First-principles data

HSE06 predicts that niobium vanadium fluoride (NbVF₆) in I4/mmm (+1.5% equibiaxial strain in (001)) (remark: doubtful) has a calculated band gap of 2.23 eV.
r²SCAN predicts that Pb7HgTe8 in Pmmm has a calculated band gap of 0.24 eV.
r²SCAN predicts that intermetallic CaZr₂Ir₂ in I4/mmm has a calculated band gap of 0.00 eV.
Experiment gives GaAl2N3 (alloy, P63mc) a band gap of 4.87 eV (film, optical transmittance and reflectance). HSE06@PBE predicts that GaAl2N3 in I-4m2 (-3% biaxial strain in the (001) plane) has a calculated band gap of 4.34 eV.
HSE06 predicts that P₃STe₂Y₆ in C2/m has a calculated band gap of 0.00 eV.
LDA predicts that intermetallic Be₅Hf in P6/mmm has a calculated band gap of 0.00 eV.
HSE06 gives yttrium scandium indium phosphide (YSc₂InP) in P4/mmm a calculated band gap of 0.00 eV.
rSCAN predicts that niobium palladium silicide (NbPdSi) in P6₃/mmc has a calculated band gap of 0.00 eV.
HSE06 gives intermetallic ZrCu₄Al in F-43m a calculated band gap of 0.00 eV.
OFR2 gives anti-CdI2-type dititanium oxide (uniaxial strain ε = +2% along [1-100]) a calculated band gap of 0.00 eV.
When In3PAs2 (alloy, F-43m) is measured, the band gap is 0.7 eV (0 K, transmission edge and photoluminescence). SCAN0 gives In3PAs2 in Pmm2 a calculated band gap of 1.34 eV.
r2SCAN+rVV10 predicts that SrGa2Si2 in P-3m1 has a calculated band gap of 0.00 eV.
HSE12s gives Ge4RuP4 in P1 a calculated band gap of 2.07 eV.
HSE06 gives GeIn₂Te in I-42d (+0.8% equibiaxial strain in (001)) a calculated band gap of 0.39 eV.
LC-ωPBE predicts that GeLi₂SSe₂ in Imm2 has a calculated band gap of 6.10 eV.
HSE06+D3(BJ) predicts that O₁₈Se₇Te in R3 has a calculated band gap of 2.96 eV.
HSE06 gives barium lead oxide (BaPb₂O₃) in C2/c a calculated band gap of 2.59 eV.
HSE06 gives V3W5 in Im-3m (+1.5% biaxial strain in the (110) plane) a calculated band gap of 0.00 eV.
r²SCAN gives Na2RuZnC6N6 in Fm-3m a calculated band gap of 3.21 eV.
PBE0 predicts that AlAs₄GaMgSn in I-4 has a calculated band gap of 2.13 eV.
PBEsol predicts that AsSc₂Se in R-3m (keeping the Sc₂AsS lattice) has a calculated band gap of 0.00 eV.
mTASK predicts that scheelite-type bismuth arsenate (-0.5% equibiaxial strain in (110)) has a calculated band gap of 4.41 eV.
HSE06 predicts that Cs2KMoBrF5 in I4mm (-1.5% biaxial strain in the (001) plane) has a calculated band gap of 3.77 eV.
r²SCAN predicts that NNi₂Si₂Sr in I4/mmm (uniaxial strain ε = +1% along [100]) has a calculated band gap of 0.00 eV.